{"formula": "MoReS3Se", "sg": "Pmm2", "case": "uniaxial strain ∥ [010]: -0.8%", "xc": "rev-vdW-DF2", "calculated band gap [eV]": 0.00}
{"formula": "Pb2BiPO6", "sg": "P4/mmm", "xc": "HSE06", "calculated band gap [eV]": 0.00}
{"formula": "ordered SnS1.25Se0.75", "sg": "Cm", "case": "-1.6% biaxial strain parallel to (001)", "xc": "HSE06@PBE", "calculated band gap [eV]": 1.05, "observed": "unstrained SnS1.25Se0.75 (alloy, P-3m1): optical gap 1.71 eV (300 K, piezoreflectance)"}
{"formula": "ZrSnS4", "sg": "P2/m", "case": "at 1 GPa", "xc": "HSE06", "calculated band gap [eV]": 0.36}
{"formula": "Mg2TiGeO6", "sg": "R3", "case": "in the Mg2SnGeO6 lattice", "xc": "B3LYP+D3(BJ)", "calculated band gap [eV]": 4.89}
{"formula": "hexagonal zinc monosulfide", "case": "+2% equibiaxial strain in (0001), other strain components zero", "xc": "HSE06@PBE", "calculated band gap [eV]": 3.03, "observed": "unstrained ZnS (2H, P63mc): band gap 3.91 eV (2 K, gap at Gamma)"}
{"formula": "zinc-blende CdS", "sg": "F-43m", "xc": "HSE06@PBE", "calculated band gap [eV]": 2.02, "observed": "band gap 2.5 eV"}
{"formula": "GaAs", "sg": "P63mc", "case": "on the lattice of GaP", "xc": "WC", "calculated band gap [eV]": 0.89, "observed": "unstrained GaAs (F-43m): band gap 1.42 eV (300 K, bulk)"}
{"formula": "RbKAs2F12", "sg": "P-1", "case": "+0.8% biaxial strain parallel to (001)", "xc": "PBEsol", "calculated band gap [eV]": 5.33}
{"formula": "InAl2As2Sb", "sg": "Cm", "xc": "PBEsol", "calculated band gap [eV]": 0.57}
{"formula": "Mg2InGa3O8", "sg": "R-3m", "case": "+1.6% biaxial strain parallel to (0001)", "xc": "HSE06@PBE", "calculated band gap [eV]": 4.12}
{"formula": "HfPtS4", "sg": "P2/m", "xc": "PBE+D3(BJ)", "calculated band gap [eV]": 0.68}
{"formula": "In6SbAs5", "sg": "P3m1", "xc": "B3LYP", "remark": "doubtful: the run may have ended in a false, metastable or unconverged electronic or spin state", "calculated band gap [eV]": 0.55}
{"formula": "monoclinic ZrO2", "sg": "P21/c", "case": "at 4 GPa", "xc": "PBEsol", "calculated band gap [eV]": 3.72, "observed": "ZrO2 (P21/c) at ambient pressure: band gap 5.5 eV"}
{"formula": "ordered In0.5Al0.5P", "sg": "P-4m2", "case": "-1% biaxial strain parallel to (001)", "xc": "GW (G0W0 from PBE)", "calculated band gap [eV]": 2.18, "observed": "In0.5Al0.5P (alloy, F-43m): smallest direct gap 2.69 eV (film, 5 K)"}
{"formula": "TaNbO5", "sg": "C2/m", "case": "at 3 GPa", "xc": "r2SCAN", "calculated band gap [eV]": 2.35}
{"formula": "BaMgTi2O6", "sg": "Pmm2", "xc": "GW (G0W0 from PBE)", "calculated band gap [eV]": 4.73}
{"formula": "CdZn4O5", "sg": "I-4m2", "case": "on the lattice of MgZn4O5", "xc": "PBEsol", "calculated band gap [eV]": 0.30}
{"formula": "Al2PAs", "sg": "Cm", "xc": "PBE+SOC", "calculated band gap [eV]": 1.38}
{"formula": "Ni3Fe", "sg": "C2/m", "xc": "PW91", "calculated band gap [eV]": 0.00}
{"formula": "LaLuAl2O6", "sg": "P-3m1", "case": "+0.75% biaxial strain parallel to (11-20)", "xc": "HSE06@PBE", "calculated band gap [eV]": 5.15}
{"formula": "CdZnSeTe", "sg": "R3m", "case": "-3.6% biaxial strain in the (10-10) plane", "xc": "PBE", "calculated band gap [eV]": 0.60}
{"formula": "WO2", "case": "sheet", "xc": "PBE", "calculated band gap [eV]": 1.48}
{"formula": "LiCuTi4S8", "sg": "F-43m", "case": "+2% uniaxial strain along [111]", "xc": "r2SCAN", "calculated band gap [eV]": 0.00}